Calculated properties

SrAl2O4 (P2_1/c, no. 14) was studied in HSE06, where its cell volume per atom equals 13.6 Å³ per atom. Experiment gives SrAl2O4 (P21) a volume of 13.71 Å³/atom (diffraction).
Li3Ba2NbN4 (C2/c, no. 15) was studied in r2SCANh, of the electrons alone, at long wavelengths, where its refractive index anisotropy (Δn) equals 0.046 and its optical refractive index equals 2.295.